Computed values

| compound | symmetry | system | functional | remark | result | experiment |
|---|---|---|---|---|---|---|
| VZrHfN<sub>3</sub> | P3m1 | - | r²SCAN+rVV10 | doubtful | density of states within about 0.4 eV of the Fermi level 0.528 states/eV per atom | - |
| Cd2ZnSe2Te | Imm2 | - | Stillinger-Weber (force field) | - | bulk modulus 55 GPa | - |
| WZrN<sub>2</sub> | P-3m1 | 3 + 3 superlattice | SevenNet-l3i5 (machine-learned potential) | - | volume 11.5 Å³ per atom | - |
| Ag2CuSn | Pm | - | DFT-PBE | doubtful: it includes the strain energy of another functional's geometry | energy of formation 0.11 eV per atom | - |
| PdIr | P-3m1 | 2 + 2 superlattice | DFT-PBE | - | volume 14.9 Å³ per atom | - |
| K2TeCl6 | Fm-3m | - | hybrid DFT (HSE06) | - | calculated band gap 3.06 eV | - |
| InGaTe2 | - | sheet, two layers, parallel, Te over a hollow | PBE+D4 | doubtful | ionization potential 4.80 eV | - |
| Pd2Cu2InSnBi2 | P3m1 | 1 + 1 superlattice | AM05 | - | density of states within about 0.4 eV of the Fermi level 0.380 states/eV per atom | - |
| hexagonal GaN | - | - | DFT-PBEsol | - | mean electron mass 0.15 electron masses | electron mass 0.2 m_e |
| ordered SrTe<sub>0.25</sub>Se<sub>0.75</sub> | Pm-3m | - | DFT-PBE | - | energy of formation -1.95 eV per atom | - |
| WGeSi | Cmmm | - | DFT-PBE | - | energy of formation -0.10 eV per atom | - |
| MoGeSi | Cmmm | - | DFT-PBEsol | - | energy of formation -0.37 eV per atom | - |
| Hf2ZrTiO8 | P-4m2 | 2 + 2 superlattice | GLLB-SC | - | mean electron mass 1.85 electron masses | - |
| Bi<sub>2</sub>Se<sub>2</sub>Te | - | isolated sheet, two layers, parallel, Se over Te | PBE+D3(BJ) | - | electron affinity 4.78 eV | - |
| rock-salt NaCl | - | - | PBE0@PBE | - | calculated band gap 7.30 eV | band gap 9.0 eV |
| MnNi3Al2Zn2 | P4/mmm | 4 + 4 superlattice | MACE-MPA-0 (machine-learned potential) | - | energy of formation -0.37 eV per atom | - |
| Nb<sub>2</sub>ScLaO<sub>8</sub> | Cm | - | SevenNet-l3i5 (machine-learned potential) | - | elastic Debye temperature 410.7 K | - |
| PbSnMn<sub>3</sub>V<sub>3</sub> | P-6m2 | 1 + 1 superlattice | PW91 | - | density of states within about 0.4 eV of the Fermi level 0.856 states/eV per atom; spin polarisation near the Fermi level 19.71 %; largest spin moment on one atom 1.313 μB | - |
| HfSeTe | - | isolated sheet | DFT-PBE | doubtful | work function 4.76 eV | - |
| Mn2FePdNi4 | P-4m2 | 2 + 2 superlattice | MACE-MPA-0 (machine-learned potential) | - | volume 12.2 Å³ per atom | - |
| ordered InI<sub>0.5</sub>Br<sub>0.5</sub> | Amm2 | 1 + 1 superlattice | DFT-PBEsol | - | volume 32.6 Å³ per atom | - |
| ordered SnS<sub>0.5</sub>Se<sub>1.5</sub> | P3m1 | - | PBE+D3(BJ) | - | volume 24.8 Å³ per atom | - |
| SnS2 | - | sheet, two layers, parallel, S over Sn | DFT (LDA) | - | calculated band gap 1.15 eV | - |
| WSTe | - | isolated sheet, two layers, parallel, S over W | optB86b-vdW | doubtful | ionization potential 3.36 eV | - |
| PtMnTeSe | Pmma | 1 + 1 superlattice | DFT-PBE | not the ground state | calculated band gap 0.00 eV | - |
| PdNiZn2 | Pmmm | - | DFT-PBEsol | - | volume 12.6 Å³ per atom | - |
| TaSTe | - | sheet, two layers, parallel, S over Ta | DFT (r2SCAN) | doubtful | work function 4.22 eV | - |
| NbZrCaBaO<sub>6</sub> | Amm2 | 2 + 2 superlattice | DFT (r2SCAN) | - | mean distance from Zr to its 6 nearest neighbours 2.073 Å | - |
| WS<sub>2</sub> | P6<sub>3</sub>/mmc | - | GW (G₀W₀@PBE) | - | calculated band gap 1.36 eV | band gap 1.35 eV (indirect) |
| alpha-NiS | P63/mmc | - | PET-OMat-S (machine-learned potential) | - | volume 13.3 Å³ per atom | volume 13.60 Å³/atom (diffraction) |
| CoRu<sub>2</sub>W | P-6m2 | - | DFT (r2SCAN) | - | density of states within about 0.4 eV of the Fermi level 0.997 states/eV per atom; spin polarisation near the Fermi level -19.79 %; largest spin moment on one atom 2.007 μB | - |
| HfSTe | - | isolated sheet | DFT (r2SCAN) | - | ionization potential 5.48 eV | - |